Simulation summary

Task: estimate the DFT-PBEsol result for BaNi2Al9 [P6/mmm].
Answer: density 3.897 g/cm³, mean distance to the nearest neighbour 2.523 Å, lattice constant a 7.893 Å, lattice constant c 3.930 Å and mean distance from Ni to its 9 nearest neighbours 2.467 Å
Experiment gives BaNi2Al9 (P6/mmm) a density of 3.8 g/cm³ (single crystal, measured density) and a = 7.93, c = 3.96 Å (single crystal, X-ray diffraction).

Q: What does DFT-HSE06 give for a (110) film of GaSb (about 9 Å thick, with P for the outermost Sb)?
A: The electron affinity is 4.15 eV.

Task: estimate the PBE+D3(BJ) result for N substituting for C (site 1 of 6) in SnSi5C6 [P3m1] (16.7% N).
Answer: calculated widest gap near the Fermi level 0.543 eV and calculated gap between filled and empty levels 0.000 eV

Q: What does r2SCAN+rVV10 give for Nb_W in WMoSe3Te [P3m1] (1 in 4) (remark: doubtful: the moment doesn't fit the electron count, so bands are partly filled on this k-mesh)?
A: The calculated widest gap near the Fermi level is 0.286 eV and the calculated gap between filled and empty levels is 0.000 eV.

Q: What does DFT-PBEsol give for Al substituting for Co (site 1 of 4) in TiTa2NbCo8 [P3m1] (12.5% Al)?
A: The lattice constant a is 4.755 Å, the lattice constant c is 7.588 Å, the mean distance from the doped site to its 6 nearest neighbours is 2.371 Å and the change in volume per atom is 2.603 %.

Task: estimate the PBE+D3 result for In4Ga4Sb3AsBi4 [R3m].
Answer: density of states within about 0.4 eV of the Fermi level 0.134 states/eV per atom

Q: What does DFT-PBE give for InGaSTe [C2]?
A: The volume is 29.8 Å³ per atom.

Task: estimate the DFT-PBE result for anatase-type ZrO2 [I41/amd].
Answer: calculated widest gap near the Fermi level 3.942 eV and calculated gap between filled and empty levels 3.942 eV
Experimentally, ZrO2 (phase not stated) has a band gap of 5.8 eV.

Q: What does HSEsol give for rhombohedral GaLaO3 [R-3c]?
A: The calculated band gap is 5.38 eV.
In experiments on GaLaO3 (Pnma), the band gap is 4.4 eV.

Task: estimate the DFT (LDA) result for the (110) surface of K2MgMnF6 [C2/m] (9.3 Å film).
Answer: electron affinity 1.84 eV

Q: What does revPBE give for the (100) surface of Pb5Se3Te2 [C2/m] (19.4 Å film) (remark: doubtful: it includes the strain energy of another functional's geometry)?
A: The surface energy is 0.31 J/m².

Q: What does MACE-MPA-0 (machine-learned potential) give for a neutral O vacancy (next to 1 Si) in Sn2GeSiO8 [Pmmm] (24-atom cell, from the pure elements)?
A: The formation energy is 3.88 eV.

Q: What does PET-MAD-S 1.6 (machine-learned potential) give for NbRu3Al2 intermetallic [P-3m1]?
A: The elastic constant C44 is 134.1 GPa.

Q: What does DFT-PBEsol give for Sb_Si in β-Y2Si2O7 (1 in 6) (remark: doubtful)?
A: The substitution energy is 6.60 eV.

Q: What does HSE06@PBE give for an atomically thin sheet of tungsten molybdenum telluride (WMoTe4)?
A: The electron affinity is 3.23 eV.

Q: What does PW91 give for the (010) facet of iridium nickel germanide (IrNiGe2) [P2_1/m] (3.6 Å film)?
A: The surface energy is 1.23 J/m².

Q: What does DFT-PBE give for the (010) facet of zirconium titanium nitride (Zr3TiN2) [Amm2] (3.8 Å film)?
A: The mean distance to the nearest neighbour is 2.151 Å, the distance between the film's outermost nuclei is 2.859 Å and the shortest distance between two atoms is 2.098 Å.

Task: estimate the DFT-PBE result for the (001) surface of diamond cubic Si [Fd-3m] (20.5 Å film, hydrogen-capped).
Answer: surface energy relative to the bulk and H2 molecules 0.474 J/m²

Q: What does r2SCAN+D3(BJ) give for the (100) surface of Sr2GaSbO6 [I4/m] (11.0 Å film) (remark: doubtful: it includes the strain energy of another functional's geometry)?
A: The surface energy is 1.62 J/m².

Task: estimate the DFT-PBEsol result for the (11-20) facet of TlAlPAs [P3m1] (4.1 Å film).
Answer: ionization potential 5.64 eV

Task: estimate the DFT-PBE result for Cd substituting for In (site 1 of 2) in In2GaAlN4 [I-4] (1 in 8).
Answer: lattice constant a 4.780 Å, lattice constant c 9.392 Å, mean distance from the doped site to its 4 nearest neighbours 2.254 Å and change in volume per atom 0.354 %

Task: estimate the r2SCAN+rVV10 result for an atomically thin sheet of Nb3WTe6S2.
Answer: work function 5.19 eV

Q: What does MACE-MPA-0 (machine-learned potential) give for the (010) surface of WMo4C5 [Amm2] (14.5 Å film)?
A: The surface energy is 3.34 J/m².

Task: estimate the DFT-PBE result for Cu3NbSe2S2 [Cmm2].
Answer: volume 22.3 Å³ per atom

Q: What does WC give for the (100) surface of alpha-TiO [C2/m] (16.7 Å film)?
A: The work function is 2.61 eV.
Measurements on TiO (phase not stated) find a work function of 4.7 eV (photoemission spectroscopy).

Q: What does r2SCAN+D3(BJ) give for a sheet of PbF4 [I4/mmm] (3 layers)?
A: The mean electron effective mass is 0.76 electron masses.

Task: estimate the DFT-PBEsol result for B_C in scandium tantalum carbide (ScTaC2) [R-3m] (1 in 14).
Answer: lattice constant a 3.179 Å, lattice constant c 15.79 Å, mean distance from the doped site to its 6 nearest neighbours 2.302 Å and change in volume per atom 0.785 %

Q: What does DFT-PBE give for the (11-20) facet of cadmium indium aluminum oxide (CdInAlO4) [R3m] (8.4 Å film)?
A: The calculated band gap is 1.12 eV.

Q: What does DFT-PBEsol give for the (100) facet of cobalt nickel silicide (CoNi2Si6) [Immm] (7.6 Å film)?
A: The surface energy is 1.64 J/m².

Q: What does DFT-PBE give for Bi substituting for Ge (next to 3 Se and 3 Te) in Ge3SSeTe [Cm] (under -1.5% of biaxial strain in the (11-20) plane, 1 in 12)?
A: The substitution energy is 0.69 eV.

Q: What does DFT (LDA) give for the (001) surface of rock-salt LuBi [Fm-3m] (9.3 Å film) (remark: doubtful: it includes the strain energy of another functional's geometry)?
A: The surface energy is 0.71 J/m².

Q: What does DFT-PBEsol give for the (010) facet of gallium aluminum antimonide (GaAl4Sb5) [Imm2] (10.9 Å film)?
A: The ionization potential is 4.79 eV.